Simulation summary

Q: What does HSE give for TlScCdF6 (P312)?
A: The volume is 19.2 Å³ per atom.

Task: estimate the PET-OMat-S (machine-learned potential) result for InGa3Al2As6 (P3m1).
Answer: volume 24.6 Å³ per atom

Task: estimate the GGA-PBEsol result for WVC2 (Pmm2).
Answer: volume 9.7 Å³ per atom

Task: estimate the HSE result for SrVF6 (R-3m) (+2% (11-20) biaxial strain).
Answer: volume 13.1 Å³ per atom

Q: What does r²SCAN give for La3GeSe2 (C2/m)?
A: The volume is 29.5 Å³ per atom.

Q: What does mBEEF give for Zr2Co (I4/mcm)?
A: The volume is 18.1 Å³ per atom.
In the lab, Zr2Co (I4/mcm) shows a volume of 18.62 Å³/atom (diffraction).

Task: estimate the r²SCAN result for KMgN3O6 (R3).
Answer: volume 12.0 Å³ per atom

Task: estimate the PBEsol0 result for SrOs2O6 (P-31m).
Answer: volume 13.5 Å³ per atom

Task: estimate the vdW-DF result for BaAgCuSi (R3m).
Answer: volume 25.0 Å³ per atom

Q: What does r2SCAN+D3(BJ) give for Sb2S2Se (R-3m)?
A: The volume is 25.2 Å³ per atom.

Task: estimate the GGA-PBEsol result for ordered Na0.5Li0.5BeP (P-3m1).
Answer: volume 15.3 Å³ per atom

Task: estimate the MS-PBEl result for Cs3Au2I (P4/mmm).
Answer: volume 48.0 Å³ per atom

Q: What does PET-MAD-S 1.6+D3(BJ) (machine-learned potential) give for InGaAlAs3 (P3m1) (-1.5% strain applied along the [0001] axis)?
A: The volume is 24.1 Å³ per atom.

Q: What does PET-MAD-S 1.6 (machine-learned potential) give for gallium antimonide (GaSb) (R-3m) (-2% strain applied along the [0001] axis)?
A: The volume is 28.7 Å³ per atom.

Task: estimate the GGA-PBEsol result for 10H-silicon carbide (P3m1) (+0.5% strain applied along the [0001] axis).
Answer: volume 10.4 Å³ per atom
Experiment gives unstrained SiC (P3m1) a volume of 10.34 Å³/atom (diffraction).

Q: What does TPSS give for B27 titanium monosilicide?
A: The volume is 14.6 Å³ per atom.

Task: estimate the LDA result for SnCd4Se5 (I-4) (+3% biaxial strain in the (001) plane).
Answer: volume 29.7 Å³ per atom

Task: estimate the r²SCAN result for Ir3Sn2Pb (R32).
Answer: volume 20.0 Å³ per atom

Q: What does r²SCAN give for CsRbThSrS4 (P2/m)?
A: The volume is 31.6 Å³ per atom.

Q: What does HSE give for Sc3Se2S (Immm) (-1% strain applied along the [001] axis)?
A: The volume is 19.2 Å³ per atom.

Task: estimate the r²SCAN result for HfNi2Si2 (I4/mmm).
Answer: volume 13.3 Å³ per atom

Q: What does r²SCAN give for FeSi-type RuGe?
A: The volume is 14.3 Å³ per atom.

Task: estimate the SevenNet-0 (machine-learned potential) result for ordered LiCl0.5Br0.5 (P-4m2).
Answer: volume 23.5 Å³ per atom

Task: estimate the revPBE0 result for Ca2MgNBi (P4/mmm).
Answer: volume 21.7 Å³ per atom